Computed values

[revTPSS] CrV2S4 (C2/m): volume = 15 Å³/atom
[PBEsol, with independent particles] La₂Cu₂Tl (Cmmm, #65), gap: HSE06, wavelength: 248, period: 100, width: 30, height: 150: film's refractive index n at 248 nm = 1.36, film's extinction coefficient k at 248 nm = 2.19
[DFT-r2SCAN] GaPSe2S2 (P222): density = 3.04 g/cm³, energy above competing phases = 37 meV/atom, cohesive energy = 3.27 eV/atom
[DFT-r2SCAN] Mn₅Sn₇ (I4mm, #107): bulk modulus = 54 GPa
[G0W0 from r2SCAN, before the exciton] Mg₂AuTaO₆ (P2₁/m, #11): theoretical band gap by G0W0, before the exciton = 2.82 eV
[Meep, on r2SCAN] LaMg₄Rh₂ (P4₂/mnm, #136): wire-grid extinction ratio at 365 nm = 23.4 dB, wire-grid transmittance at 365 nm = 67 %
[Meep, on r2SCAN] V₁₂AuGa₃ (Pmmm, #47): wire-grid extinction ratio at 193 nm = 18.2 dB, wire-grid transmittance at 193 nm = 29 %
[derived from AMSET without the carriers' screening of phonons (r2SCAN's bands fitted to HSE06's, with spin-orbit coupling), and from the phonons' Boltzmann equation (r2SCAN)] CuGaSeS (I212121): peak figure of merit with electrons at 600 K for the lattice scaled from 300 K = 0.116
[r2SCAN+rVV10, with independent particles] KCu₄Sb₂ (R-3m, #166): film's extinction coefficient k at 248 nm = 1.97, film's refractive index n at 248 nm = 1.67
[DFT-r2SCAN] Pr₂MgGe₃ (Pnma, #62): volume = 24 Å³/atom
[r2SCAN+rVV10] NbSbAs₂O₈ (Pc, #7), nonmagnetic calculation: volume = 13 Å³/atom
[DFT-r2SCAN] La₂CoGaO₆ (R-3, #148): static dielectric constant = 25
[time-dependent r2SCAN] Rh (Pm-3m, #221): main peak of electron energy loss by TDDFT = 29.8 eV
[DFT-r2SCAN] Ca2BiO2(AsO4) (Cmc21): shear modulus = 32 GPa, Young's modulus = 84 GPa
[DFT-r2SCAN] SrTa₂Sb₂O₉ (105) (I4/mmm, #139), alternative termination (remark: perhaps lowered by a distortion): surface energy = 1.0 J/m2
[DFT-r2SCAN] Zr₃Ru₄In (Im-3m, #229), spin-orbit: if heavy: logarithmic mean energy of the phonons that couple in r2SCAN, with any correction for spin-orbit coupling = 18.3 meV, product of λ and the phonons' mean square energy = 62.2 meV²
[DFT-HSE06] trirutile Bi₂MgO₆, temperature: 300: lattice thermal conductivity in its best direction at 300 K by the Boltzmann equation in HSE06 = 15.09 W/(m K), mean lattice thermal conductivity with one isotope of each element at 300 K by the Boltzmann equation in HSE06 = 14.02 W/(m K), share of the heat-carrying phonons' scattering that is by four-phonon collisions at 300 K by the Boltzmann equation in HSE06 = 3.3 %, free path beyond which half of the heat is carried at 300 K by the Boltzmann equation in HSE06 = 74.4 nm, lattice thermal conductivity along a at 300 K by the Boltzmann equation in HSE06 = 13.43 W/(m K), lattice thermal conductivity along b at 300 K by the Boltzmann equation in HSE06 = 13.43 W/(m K)
[DFT-r2SCAN] Er₇FeI₁₂ (R-3, #148): density = 6.20 g/cm³, energy above competing phases = -2 meV/atom
[Boltzmann equation in r2SCAN] BaGd₂S₄ (Pnma, #62): share of the lattice thermal conductivity that is tunnelling between modes at 300 K by the Boltzmann equation in r2SCAN = 6.02 %, mean width of the phonons, as a share of their frequency, at 300 K by the Boltzmann equation in r2SCAN = 1.90 %
[DFT-r2SCAN] ScRuB₂ (Pnma, #62): bulk modulus = 217 GPa
[r2SCAN+U, with HSE06's ε∞] R-phase BiFeO₃: largest coupling of a longitudinal thickness vibration = 34.3 %, largest longitudinal piezoelectric voltage coefficient = 108.9 mV m/N, largest harvesting figure e31,f²/ε = 44.7 GPa, largest coupling of a shear thickness vibration = 52.1 %
[Boltzmann equation in r2SCAN] Sc₂Si₂O₇ (P2₁/m, #11): share of the lattice thermal conductivity that is tunnelling between modes at 300 K by the Boltzmann equation in r2SCAN = 15.03 %, ratio of the best direction's lattice thermal conductivity to the worst's at 300 K by the Boltzmann equation in r2SCAN = 1.20, lattice thermal conductivity in its worst direction at 300 K by the Boltzmann equation in r2SCAN = 4.23 W/(m K), mean width of the phonons, as a share of their frequency, at 300 K by the Boltzmann equation in r2SCAN = 3.19 %, mean lattice thermal conductivity at 300 K by the Boltzmann equation in r2SCAN = 4.68 W/(m K), mean lattice thermal conductivity in r2SCAN at 300 K in grains of 20 nm = 2.56 W/(m K); vs experiment: Sc2Si2O7 (C2/m): thermal conductivity 9.3 W/(m K) (polycrystal, 295 K, steady-state thermoreflectance)
[derived from AMSET without the carriers' screening of phonons (r2SCAN's bands fitted to HSE06's, with spin-orbit coupling), and from the phonons' Boltzmann equation (r2SCAN)] stannite Cu2ZnGeS4 (I-42m), temperature: 300, bands: hse06, carriers: electrons, doping: 19: peak figure of merit with electrons at 300 K for the calculated lattice = 0.0145
[DFT-r2SCAN] Sc4Te5Se (C2/m): bulk modulus = 39 GPa